formula  space group  system  functional  remark  result  lab value
rutile (TiO2)  -  +3% [100]/[001] shear strain  DFT (PBEsol)  without LO-TO splitting  highest-frequency Γ mode without LO–TO splitting 794 cm-1  unstrained TiO2 (rutile, P42/mnm): highest zone-centre phonon = 826 cm⁻¹ (B2g, highest Raman-active mode)
CuAl2-type Zr2Rh  -  ε_biax = -0.75% in the (001) plane  PBEsol+SOC  -  DOS within ~0.2 eV of EF 1.320 states/eV per atom  -
NbMo  R-3m  -  DFT (PBEsol)  -  softest optical mode frequency at q = 0 (negative if unstable) 176.5 cm-1  -
Mo3IrO8  R-3  -0.8% biaxial strain in the (0001) plane  DFT (PBE)  -  net magnetic moment μ 0.4 Bohr magnetons per atom  -
PtNi3Si8  Cmmm  -  DFT (PBEsol)  -  formation enthalpy -0.4 eV/atom  -
HfGeO4  P-4m2  -  DFT (PBE)  doubtful: the cell is unstable against strain in DFT  C11 238.2 GPa; C12 252.5 GPa; C13 72.17 GPa; C33 175.4 GPa; C44 -2638 GPa  -
TaZrN2  P3m1  6 GPa  LAK  -  computed VBM–CBM gap 0.0 eV  -
Nb2MoGe2Si4  Cm  -  PET-OMAD-S (machine-learned potential)  -  bulk modulus K 162 GPa  -
DyNi3Ga2  P-62m  -  DFT (PBE)  -  cell volume per atom 15 Å3/atom  -
MnCoAlSi  F-43m  +0.75% uniaxial strain along [111]  DFT (PBE)  -  softest optical mode frequency at q = 0 (negative if unstable) 229.8 cm-1  -
WMo3Te8  Pmm2  ε_biax = -1.6% in the (010) plane  rev-vdW-DF2  -  directionally averaged hole effective mass (harmonic mean) 0.669 m₀; mean in-plane normal stress in the tension-positive convention -2.571 GPa  -
V2O5  -  two-dimensional (2D) nanosheet  DFT (r2SCAN)  -  conduction band minimum below the vacuum level 7.3 eV  -
Nb2CIn MAX phase  -  -  DFT (r2SCAN)  -  softest optical mode frequency at q = 0 (negative if unstable) 67.63 cm-1  -
Ga7AlN2P6  R3m  -  DFT (PBE)  -  a-axis lattice constant 3.728 Å; lattice constant c 73.34 Å; D_calc 4.114 g/cm³; average nearest-neighbor distance 2.223 Å  -
In2GaAlSb4  P-4m2  -  hybrid DFT (HSE06)  -  computed VBM–CBM gap 0.4 eV  -
Sr2ZrHfO6  P4/mmm  -  MACE-MPA-0 (machine-learned potential)  -  cell volume per atom 14 Å3/atom  -
high-temperature clinoenstatite (MgSiO3)  C2/c  +0.5% biaxial strain in the (010) plane  rigid-ion Morse (force field)  -  E(ε) − E(0) 0.352 meV atom⁻¹; mean in-plane normal stress in the tension-positive convention 1.043 GPa  -
GeC  P3m1  ε_biax = -4.5% in the (0001) plane  DFT (r2SCAN)  -  cell volume per atom 11 Å3/atom  -
Bi2O2Te  I4/mmm  fixed Bi2O2Se cell  DFT (PBEsol)  -  C44 58.34 GPa; isotropic Poisson ratio (VRH) 0.306; vL (polycrystal) 4.240 km s⁻¹; S-wave velocity of the polycrystalline material 2.241 km s⁻¹; θD from the mean sound velocity 283.3 K  -
CuAgCl2  P-4m2  -  DFT (PBEsol)  -  a-axis lattice constant 3.801 Å; lattice constant c 5.976 Å; D_calc 4.661 g/cm³; average nearest-neighbor distance 2.358 Å; smallest first-neighbour distance of chlorine 2.294 Å; maximum distance from Cl to its first-shell neighbors 2.552 Å  -
B2 CsCl  -  +1% equibiaxial strain in (111), other strain components zero  DFT (PBEsol)  without LO-TO splitting  highest-frequency Γ mode without LO–TO splitting 91 cm-1  CsCl (Pm-3m): highest zone-centre phonon = 101 cm⁻¹ (film, far-infrared transmission)
Ga3AlSb4  R3m  [0001] axis strained uniaxially by -2%  PET-OMat-S (machine-learned potential)  -  E(ε) − E(0) 3.367 meV atom⁻¹; uniaxial stress σ (positive in tension) -1.783 GPa  -
rutile GeO2  -  +3.38% [110]/[001] shear strain  GW (G0W0 from PBE)  -  computed smallest direct gap 3.632 eV  unstrained GeO2 (rutile, P42/mnm): band gap = 4.68 eV (10 K, optical absorption)
Ti3Ir3GeSi2  P-62m  -  AM05  -  computed VBM–CBM gap 0.0 eV  -